Ni₃RuY₂P₄ (space group #115), P-site S (S_P) (site 2 of 3), 1 of 16 replaced; HSE; substitution energy 0.66 eV
Al₂Ga₄P₃As₃ (space group #6), P-site Si (Si_P) (site 1 of 3), 1 of 6 replaced; GGA-PBEsol; substitution energy 1.89 eV
(100)-oriented GaIr₂CaSi surface (space group #129), thickness t = 6.2 Å; GGA-PBEsol; work function 4.32 eV
(001)-oriented PdTa₂ surface (space group #69), thickness t = 12.8 Å; r²SCAN+SOC (remark: doubtful: it includes the strain energy of another functional's geometry); surface energy 3.50 J/m²
(110)-oriented Sn₂Pb₃S₃Se₂ surface (space group #107), thickness t = 11.8 Å; HSE; theoretical E_g (direct) 1.690 eV
delafossite CuFeO2 (space group R-3m); HSE; maximum site-projected spin moment 4.212 μB; vs lab value: ordered moment = 4.4 μB (for Fe, by neutron diffraction)
LiFrPo (space group #129), neutral interstitial H atom (Hᵢ), 24-atom simulation cell; r²SCAN; displacement d_max of the most displaced host atom 0.049 Å
Al₂Pd₂La (space group #129), Pd-site Ag (Ag_Pd) (4-fold site), 1 of 16 replaced; HISS; density of electronic states g(E) within roughly 0.4 eV on either side of the Fermi level 0.573 states/eV per atom
AuPdSc₂ (space group #123), neutral Sc antisite on the Au site (Sc_Au), vs. pure elements, 32 atoms/cell; SOGGA11 (remark: doubtful: it includes the strain energy of another functional's geometry); energy of formation 2.11 eV
TlKCl₄ (space group #88); HSE; cell volume per atom 32.2 Å3/atom; vs lab value: volume = 30.33 Å³/atom (diffraction)
Ti2MoGe2Si4 (space group C222), (001) surface, 6.5 Å film; PET-OMat-S (machine-learned potential); surface energy 1.77 J/m²
In₃PdRh₂Y₃ (space group #189); r²SCAN; theoretical VBM–CBM gap 0.00 eV